Benchmark for CrB-type NbB (Cmcm)

### Superconducting temperature
| source | value | notes |
|---|---|---|
| anisotropic Eliashberg theory in r2SCAN | 0 K | calculated |
| DFT-r2SCAN | 0 K | calculated |
| anisotropic Eliashberg theory in PBEsol | 0 K | calculated |
| isotropic Eliashberg theory in PBEsol | 0 K | calculated |
| isotropic Eliashberg theory in r2SCAN | 0 K | calculated |
| experiment | 8.25 K | B_f, low-temperature modification |
| experiment | 8.3 K | - |
| experiment | 8.2 K | - |

### Volume
| source | value | notes |
|---|---|---|
| PET-OMat-S (machine-learned potential) | 11.57 Å³/atom | calculated |
| BEEF-vdW | 11.48 Å³/atom | calculated |
| PBE0 | 11.26 Å³/atom | calculated |
| DFT-r2SCAN | 11.42 Å³/atom | calculated |
| vdW-DF3-opt2 | 11.35 Å³/atom | calculated |
| OFR2 | 11.31 Å³/atom | calculated |
| HSE06+D3 | 10.87 Å³/atom | calculated |
| vdW-DF-cx | 11.32 Å³/atom | calculated |
| DFT-PBE | 11.47 Å³/atom | calculated |
| DFT (LDA) | 11.05 Å³/atom | calculated |
| DFT-HSE06 | 11.26 Å³/atom | calculated |
| r2SCAN+rVV10 | 11.36 Å³/atom | calculated |
| r2SCAN+D3 | 11.27 Å³/atom | calculated |
| r2SCANh | 11.35 Å³/atom | calculated |
| experiment | 11.39 Å³/atom | diffraction |